| Crystal | Space group | System | Theory | Result | observed |
|---|---|---|---|---|---|
| InGaAl2N4 | P-42m | Pb substituting for Ga, 1 in 4 | DFT (r2SCAN) | substitution energy E_sub 3.91 eV | - |
| cassiterite (O2Sn) | - | (100) surface, 7.2 Å thick layer | DFT (r2SCAN) | ionization potential (IP) 8.34 eV | O2Sn (rutile, P42/mnm): ionisation energy = 8.5 eV |